DFT results

| Crystal | Symmetry | System | Method | Remark | Result | experimental value |
|---|---|---|---|---|---|---|
| RhIn₃ | P4₂/mnm | - | PBEsol+DMFT | - | largest lasting moment of a d shell in the paramagnet 0.023 μB; largest instantaneous moment of a d shell 1.128 μB; mass enhancement of the quasiparticles 1.037 | - |
| TlRhSe₂ | R3̄m | - | r2SCAN | - | lowest optical phonon at the zone centre (negative if imaginary) 29.63 cm⁻¹ | - |
| karrooite (MgTi₂O₅) | - | +1.6% biaxial strain in the (010) plane | PET-OMAD-S (machine-learned potential) | - | energy relative to the unstrained cell 5.001 meV/atom; mean in-plane stress, positive in tension 4.342 GPa | - |
| C₆H₁₄O₅ | C2 | at 6 GPa | r2SCAN+D3(BJ) | without LO-TO splitting | highest zone-center phonon 3291 cm⁻¹ | - |
| BaCuO₆I | P3̄1m | - | SevenNet-l3i5 (machine-learned potential) | - | formation energy -0.71 eV per atom | - |
| CsPH | C2/m | on the lattice of CsAsH | r2SCAN | - | bulk modulus 8 GPa | - |
| SrCa4MgS6 | C2/m | - | PBEsol | doubtful | electron effective mass 0.41 electron masses | - |
| In₂Si₂O₇ | C2/m | +2% uniaxial strain along [001], other dimensions held | PBEsol | - | mean distance to the nearest neighbour 1.732 Å; shortest distance from Si to its first shell of neighbours 1.625 Å; longest distance from Si to its first shell of neighbours 1.653 Å | - |
| GeH3BCl5PSi | P21/m | at 1 GPa | r2SCAN+D3(BJ) | - | volume 21.5 Å³ per atom | - |
| Pd₁₅AgSn₄ | P4/mmm | - | HSE06 | - | density of states within about 0.4 eV of the Fermi level 0.416 states/eV per atom | - |
| MoCo2NiSi5 | Cm | +1% uniaxial strain along [001] | OFR2 | - | density of states within about 0.2 eV of the Fermi level 0.140 states/eV per atom | - |
| C₁₀H₁₂As₂O₄ | P1̄ | - | r2SCAN+D3(BJ) | - | electron effective mass 1.72 electron masses | - |
| LaOH | R3̄m | - | GAM | - | formation energy -1.94 eV per atom | - |
| Ba2Zn2Ge | C2/c | - | PET-OMAD-S (machine-learned potential) | doubtful: it relaxed to a cell whose proportions differ from the given one's by over 8% | volume 27.4 Å³ per atom | - |
| HfSn₂Te₆ | C2/m | - | rev-vdW-DF2 | doubtful | density of states within about 0.2 eV of the Fermi level 0.619 states/eV per atom | - |
| KNa₂VO₄ | I4̄2m | - | SCAN+rVV10 | doubtful | hole mass (harmonic mean over directions) 3.503 m_e | - |
| ordered Hg₀.₂₅Zn₀.₇₅S | R3m | - | PBEsol | - | bulk modulus 72 GPa | - |
| AgTlO2 | R-3m | +3.6% biaxial strain in the (11-20) plane, other dimensions held | SCAN+rVV10 | - | density of states within about 0.2 eV of the Fermi level 0.249 states/eV per atom; mean Fermi velocity 2.139 10⁵ m/s | - |
| CSe2 | P42/mnm | - | SOGGA | - | electron effective mass 1.24 electron masses | - |
| RbSmO₂ | R3̄m | -1.5% uniaxial strain along [0001] | r2SCAN | - | density of states within about 0.2 eV of the Fermi level 1.319 states/eV per atom; mean Fermi velocity 0.248 10⁵ m/s; spin polarisation near the Fermi level 100 %; largest spin moment on one atom 4.882 μB | - |
| CsHgN₃O₆ | R3 | - | HSE06 | doubtful: two programs disagree under PBEsol | calculated band gap 2.52 eV | - |
| PdTe | Fm3̄m | +1.5% biaxial strain in the (001) plane | optB88-vdW | - | volume 23.3 Å³ per atom | unstrained PdTe (P63/mmc): volume 21.17 Å³/atom (diffraction) |
| BeCu₂SiSe₄ | Amm2 | - | r2SCAN | - | density of states within about 0.4 eV of the Fermi level 0.153 states/eV per atom; energy relative to the I-42m order 41.93 meV/atom | - |
| Co₆PtPd | Fm3̄m | - | r2SCAN | - | calculated band gap 0.00 eV | - |